{"formula": "hafnium tin oxide HfSn3O8", "sg": "Cmmm", "case": "neutral Hf_Sn (site 1 of 2), 24-atom supercell", "xc": "DFT (PBE)", "average outward displacement of the defect's nearest neighbors [angstrom]": 0.003, "maximum host-atom displacement [angstrom]": 0.013}
{"formula": "titanium tin sulfide Ti3SnS8", "sg": "P-3m1", "case": "neutral Sn_S (next to 3 Ti), 36-atom supercell", "xc": "DFT-LDA", "remark": "doubtful", "mean density of states in a window of roughly ±0.4 eV centred on EF [states/eV per atom]": 0.370}
{"formula": "B2 AlCo", "case": "Mo_Al, substitution level 1/16", "xc": "optB88-vdW", "mean density of states in a window of roughly ±0.4 eV centred on EF [states/eV per atom]": 0.668, "spin polarization near EF [%]": 8.17, "total spin moment per cell [μB]": 1.832, "largest on-site spin moment [μB]": 0.124}
{"formula": "low cristobalite (O2Si)", "measured": "O2Si (P42/mnm): optical gap 8.75 eV (single crystal, 290 K, optical absorption threshold)", "xc": "DFT (PBE)", "calculated smallest direct gap [eV]": 5.531}